DFT results

K$_2$Cu$_7$Sn$_2$O$_{12}$ (C2/m) by r2SCAN+U+rVV10 → cell volume per atom 14.1 A^3/atom
Pd$_2$AlO$_6$ (Cmmm) by r2SCAN → cell volume per atom 10.1 A^3/atom
SnV$_2$CS$_2$ (P$\bar{3}$m1) by PBEsol → cell volume per atom 14.8 A^3/atom
Sr5Ca2Mg4O5N4 (R3m) by r2SCAN → cell volume per atom 15.1 A^3/atom
TiGe2O6 (P42/mnm) by r2SCAN+rVV10 → cell volume per atom 9.7 A^3/atom
ZrBeSi (P6$_3$/mmc) by r2SCAN → cell volume per atom 14.5 A^3/atom
K$_3$NaCu$_4$Se$_4$ (Pmm2) by optB86b-vdW → cell volume per atom 26.0 A^3/atom
ZnNi$_9$O$_4$(OH)$_8$F$_4$ (P2/m) by r2SCAN+U → cell volume per atom 8.6 A^3/atom
Ta$_7$In$_2$C$_6$ (P$\bar{3}$m1) by r2SCAN → cell volume per atom 13.1 A^3/atom
ScZr$_2$Co (Pnma) by r2SCAN → cell volume per atom 20.2 A^3/atom
PdTi$_8$Sn$_{15}$O$_{48}$ (Cmm2) by HSE06 → cell volume per atom 11.4 A^3/atom
CsCdAs (P63/mmc) by r2SCAN+rVV10 → cell volume per atom 34.3 A^3/atom
Ga$_3$Te$_2$S (C2/m) by optB86b-vdW → cell volume per atom 27.9 A^3/atom
VAlSi30C32 (P-43m, No. 215) by r2SCAN+rVV10 → cell volume per atom 10.4 A^3/atom
copper silver selenide (C2/m) by r2SCAN → cell volume per atom 19.7 A^3/atom [experiment: AgCuSe (Pmmn): volume = 17.57 Å³/atom (diffraction)]
SrAlGeH (P3m1) by r2SCAN → cell volume per atom 19.4 A^3/atom
Gd$_4$Pt$_2$N (Fd$\bar{3}$m) by r2SCAN → cell volume per atom 21.1 A^3/atom
Ca46Sc3Al17 (P1) by r2SCAN → cell volume per atom 31.9 A^3/atom
AcNiBi2 (P4/nmm) by PBEsol → cell volume per atom 27.1 A^3/atom
Lu$_2$ReSi$_3$ (P6$_3$/mmc) by r2SCAN → cell volume per atom 16.6 A^3/atom
PrAg3Se3 (P-31m, No. 162) by r2SCAN+rVV10 → cell volume per atom 24.2 A^3/atom
ZnBe3Te4 (P63mc) by r2SCAN+rVV10 → cell volume per atom 23.8 A^3/atom
Ba$_2$FeS$_4$ (P2$_1$/m) by r2SCAN+rVV10 → cell volume per atom 25.4 A^3/atom
PtAg$_3$ (I4/mmm) by r2SCAN → cell volume per atom 16.6 A^3/atom
Ca$_{15}$PoS$_{14}$ (Immm) by r2SCANh → cell volume per atom 23.8 A^3/atom
MoRu$_7$ (P$\bar{6}$m2) by r2SCAN → cell volume per atom 13.7 A^3/atom
Rb$_2$LaSb$_4$O$_{12}$F (R$\bar{3}$) by r2SCAN+rVV10 → cell volume per atom 15.9 A^3/atom
Ti$_6$TaRu$_7$ (R$\bar{3}$) by r2SCAN → cell volume per atom 14.6 A^3/atom
W$_3$Mo$_2$N$_6$ (P6$_3$/mcm) by r2SCAN → cell volume per atom 10.5 A^3/atom
Na$_2$ThOs$_4$Si$_2$P$_2$ (P4/nmm) by r2SCAN → cell volume per atom 17.8 A^3/atom
Hf$_2$HgSnB$_3$ (P$\bar{3}$m1) by r2SCAN → cell volume per atom 14.7 A^3/atom
tin tungstate (Pnma) by r2SCAN → cell volume per atom 17.9 A^3/atom [experiment: SnWO4 (Pnna): volume = 13.65 Å³/atom (diffraction)]